ZnScAlTe4 (I-4, #82) / DFT (PBEsol) / volume per atom: 32.0 Å³/atom
InAl4N2P3 (I-4m2, #119) / DFT (PBEsol) / reflectivity R(λ = 589 nm): 28.68 % / n at 589 nm: 3.271 / imaginary part of the refractive index at 589 nm: 0.324 / n at 193 nm: 1.989 / imaginary part of the refractive index at 193 nm: 2.471
Ca2N2Cl (C2/c) / mBEEF / density of electronic states g(E) within roughly 0.2 eV on either side of the Fermi level: 0.303 states/eV per atom
C7H9NO2S (P1), at 3 GPa / DD-RSH-CAM / calculated E_g: 6.57 eV
Ni2Mo2AgCu3 (P4mm, #99) / PET-OMat-S (machine-learned potential) (remark: without LO-TO splitting) / ω_max(Γ): 251 cm-1
CuAlSe2 (copper aluminium diselenide) (R3m, #160) / HSE06 hybrid DFT (remark: doubtful: it includes the strain energy of another functional's geometry) / ΔH_f: -0.71 eV/atom
HfNb2WC3 (R3m, #160), P = 1.5 GPa / r2SCAN meta-GGA / volume per atom: 12.4 Å³/atom
LiNbO3 (LN) (R-3c, #167), in the unit cell of LiUO3 / r2SCAN meta-GGA / calculated E_g: 2.15 eV [measured: unstrained LiNbO3 (R3c): optical gap 3.83 eV (optical absorption)]